compound	space group	case	experiment	theory	remark	result
Zn2PN3	Cmc21	-	band gap 4.2 eV (powder, N K-edge X-ray emission and absorption spectroscopy)	HSE06	-	calculated energy band gap 4.17 eV
orthorhombic InAl$_2$N$_3$	No. 36	(100) slab	-	r2SCAN	-	electron affinity (semilocal DFT) 3.06 eV; semilocal IP 5.85 eV
tetragonal TiRh$_2$Cu	No. 123	-	-	r2SCAN	-	root-mean-square Fermi speed ⟨v_F²⟩^(1/2) 4.19 10⁵ m/s; ω$_p$ (E ∥ a) 4.09 eV; intraband plasma frequency for b-axis polarisation 4.09 eV; ω$_p$ (E ∥ c) 3.85 eV
tetragonal Sr$_2$TaVO$_6$	No. 87	-	-	r2SCAN	-	density ρ 6.73 g cm⁻³; energy relative to competing phases -31 meV/atom; energy of cohesion 6.54 eV/atom
T2-MgAl$_2$C$_2$	-	-	-	r2SCAN	-	density ρ 2.99 g cm⁻³; energy relative to competing phases -38 meV/atom; energy of cohesion 5.02 eV/atom
orthorhombic Ba$_2$CaPd$_3$O$_6$	No. 69	(111) slab	-	r2SCAN	-	γ$_{surf}$ 0.95 J m-2
Ag2SiSeS2	Cmc21	-	-	r²SCAN+rVV10	-	net magnetic moment μ 0.00 μB per atom
tetragonal Zn$_3$BeO$_4$	No. 121	-	-	a fit to the RPA's screening (on r²SCAN's bands)	-	range-separation parameter of the model dielectric function 1.45 Å⁻¹
AuAs2	C2/c	-	-	r2SCAN	-	heat of formation -0.04 eV/atom
hexagonal La$_3$Pt$_5$	No. 189	(10-10) slab	-	r2SCAN	-	work function 3.25 eV
monoclinic Bi$_2$In$_3$O$_8$	No. 12	-	-	r2SCAN	the magnetic order is undecided	net magnetic moment μ 0.05 μB per atom
cubic cadmium(II) sulfide	No. 216	interstitial H	-	the study of a defect (r²SCAN, against HSE06's band edges)	-	defect formation energy E$_f$ (E$_F$ at midgap, most favorable chemical potentials) 1.21 eV
orthorhombic Zr$_2$Ni$_3$Ge$_4$	No. 64	-	-	PBEsol	-	density ρ 8.29 g cm⁻³; energy relative to competing phases 12 meV/atom; density of states at the Fermi level 0.47 per eV per atom
orthorhombic HfTaN$_3$	No. 62	-	-	a search for surface states (r²SCAN)	-	surface band gap (semilocal DFT) 0.21 eV
orthorhombic Hg$_2$CdSeS$_2$	No. 36	neutral vacancy on the Hg sublattice, Hg-rich conditions	-	r2SCAN	-	E$_{form}$ 2.38 eV
elpasolite Cs$_2$LiLuCl$_6$	-	-	-	r²SCAN+U ΔSCF, scaled to measurement	-	estimated energy of the first Ce³⁺ 4f–5d absorption band 3.62 eV
RhPS	P213	-	-	HSE06	-	calculated energy band gap 2.23 eV
monoclinic Ga$_2$Si$_2$O$_7$	No. 12	(110) slab	-	r2SCAN	-	γ$_{surf}$ 0.67 J m-2
orthorhombic CaSmGa	No. 62	-	-	r2SCAN	4f levels left out	calculated energy band gap 0.00 eV
TaCo2B2	C2/m	-	-	r2SCAN	-	V/N 9.7 Å^3/atom
indium(III) phosphide	-	(110) slab	ionisation energy 5.77 eV (single crystal, (110) face, 1x1 surface)	r2SCAN	-	ionisation energy 5.40 eV
triclinic CuC$_3$H$_6$S$_3$I	No. 2	-	-	r2SCAN	-	r2SCAN electronic dielectric constant 3.84
tetragonal potassium tetrabromopalladate	No. 123	-	-	r²SCAN+rVV10	-	net magnetic moment μ 0.00 μB per atom
Zr2CBi	P63/mmc	-	-	r2SCAN	-	calculated energy band gap 0.00 eV